* PbAl2HgBr4 [#12], on the lattice of HgTl2PbBr4: HSE06 (remark: doubtful) calculated minimum direct band gap 0.720 eV
* InPt2F8 [#12]: r²SCAN+rVV10 (remark: without LO-TO splitting) highest phonon wavenumber at q = 0 (without LO–TO splitting) 627 1/cm
* Mo2RhPt [Pmmm]: PBEsol+SOC mean density of states in a window of roughly ±0.2 eV centred on EF 0.746 states/eV per atom, ⟨vF⟩ 4.146 10⁵ m/s
* Li4Br2IClF4 [Amm2]: DD-PBE0 calculated electronic band gap 3.79 eV
* WP [I41md]: PET-OMAD-S (machine-learned potential) ΔEf -0.45 eV/atom
* CuYSrSe3 [#63]: PBEsol electron effective mass m* 0.68 m_e
* PbSi5C4Ge2 [#156]: PET-MAD-S 1.6 (machine-learned potential) lowest zone-centre optic mode frequency (negative when imaginary) 36.88 1/cm
* Cu2ZrSiGe [#63]: r²SCAN+SOC mean density of states in a window of roughly ±0.4 eV centred on EF 0.264 states/eV per atom, energy of mixing ΔE_mix (reference states: ZrCu2Si2 and ZrCu2Ge2, both in space group I4/mmm) 4.852 meV atom⁻¹
* Ga3InP4 [#215], on the lattice of InGa3As4: LDA (VWN) calculated minimum direct band gap 0.310 eV
* SrTa2O6 [P-31m]: PET-OMat-S (machine-learned potential) structural energy difference relative to the P4/mmm form -6.91 meV atom⁻¹
* Al3PAsSb [#156]: PBE0 calculated minimum direct band gap 1.942 eV
* YTeBr [#59]: SOGGA11 (remark: doubtful) directionally averaged hole effective mass (harmonic mean) 0.506 m_e
* Ir2PdZn4 [I4/mmm]: HSE06 elastic constant C33 254.9 GPa, elastic constant C44 98.17 GPa, Poisson's ratio νH in the Hill approximation 0.293, longitudinal acoustic velocity (polycrystalline average) 4.753 km s⁻¹, transverse elastic wave velocity in the polycrystal 2.573 km s⁻¹, Debye temperature ΘD from the average sound velocity 345.2 K
* Sn5C4Ge [#119]: r2SCAN ΔEf 0.71 eV/atom
* AgIr7 [P4/mmm]: HSE06 mean density of states in a window of roughly ±0.2 eV centred on EF 0.683 states/eV per atom
* AlInPSb [#25]: PET-OMat-S (machine-learned potential) lowest zone-centre optic mode frequency (negative when imaginary) 34.02 1/cm
* GeSi5C5Sn [#156], at 5 GPa: MS2 mean density of states in a window of roughly ±0.4 eV centred on EF 0.104 states/eV per atom
* GaAuV4 [#65]: MACE-MPA-0 (machine-learned potential) bulk elastic modulus 141 GPa
* TiPb2SiO6 [#123]: TPSSh calculated minimum direct band gap 1.623 eV
* Cd2Ge2BiAs3 [C2]: r2SCAN average distance from the Ge site to its 4 nearest neighbors 2.528 Å
* CsCl-type RuSc: r2SCAN mean density of states in a window of roughly ±0.4 eV centred on EF 0.835 states/eV per atom
* In2Pd3Au [#38]: LDA (remark: doubtful: it includes the strain energy of another functional's geometry) ΔEf -0.44 eV/atom
* AuPdTi2 [#225]: PBEsol cell volume per atom 16.0 Å3/atom
* W5Mo4 [#164], +4.5% shear strain between [1-100] and [0001]: PBEsol lowest zone-centre optic mode frequency (negative when imaginary) 114.4 1/cm
* Au4S4I3Br [#1]: optB88-vdW cell volume per atom 28.6 Å3/atom
* Al2AsSb [#160]: SG4 ΔEf -0.16 eV/atom
* Ba2AlAu [Amm2]: r²SCAN+SOC ΔEf -0.51 eV/atom
* GaInSSe2 [#9]: PBEsol Γ-point frequency of the computational cell's topmost phonon branch 367.9 1/cm, energy of mixing ΔE_mix (reference states: In2SSe2 and Ga2SSe2, both in space group I41md) -3.160 meV atom⁻¹, directionally averaged hole effective mass (harmonic mean) 0.430 m_e
* PdFe7 [#166]: HISS calculated electronic band gap 0.00 eV
* bcc SF6 [#229], at 4 GPa: LDA cell volume per atom 11.0 Å3/atom; vs measured: SF6 (C2/m) at ambient pressure: volume 12.64 Å³/atom (diffraction)
* Li2KRbSe2 [#99]: r2SCAN calculated electronic band gap 3.03 eV
* Ga3VO7 [R3m], +1% biaxial strain in the (11-20) plane: r2SCAN lattice parameter along the a axis 8.113 Å, unit-cell edge length c 7.010 Å, crystal density 4.687 g cm⁻³, nearest-neighbor distance averaged over all atoms 1.800 Å, d_min(Ga–first shell) 1.860 Å, longest Ga–X distance (X = first-shell neighbor) 2.045 Å